Simulation summary

Ti2ZrBa3O9 in P4mm, biaxial ε_∥ = +2%, (001) plane / WC / calculated E_g: 1.67 eV
wurtzite CuCl / PET-MAD-S 1.6 (machine-learned potential) / mean atomic volume: 19.1 Å³/atom [lab value: volume 21.25 Å³/atom (diffraction)]
B2 AlPd in Pm-3m, -0.8% uniaxial strain along [110] / MEAM (force field) / mean atomic volume: 13.2 Å³/atom
ordered ZnS0.5Se0.5 in P3m1, biaxial ε_∥ = +1%, (11-20) plane / PBEsol / effective mass of electrons: 0.13 m₀
AlGaInP3 in Imm2, biaxial ε_∥ = +1%, (001) plane / PBEsol / static dielectric constant: 12.6
V2N in P-3m1 / PBEsol / density ρ: 6.244 g/cm^3 / ⟨d_NN⟩: 1.976 Å / lattice constant a: 2.852 Å / unit-cell parameter c: 4.376 Å / avg. NN distance at the V site (3 neighbors): 1.976 Å [lab value: V2N (P-31m): density 5.99 g/cm³ (specific gravity)]
TiPbCl6 in Pmma / HSE06 / calculated E_g: 0.00 eV
2H-GaCuO2, biaxial ε_∥ = -0.8%, (0001) plane / PBE / softest optical mode frequency at q = 0 (negative if unstable): 51.83 1/cm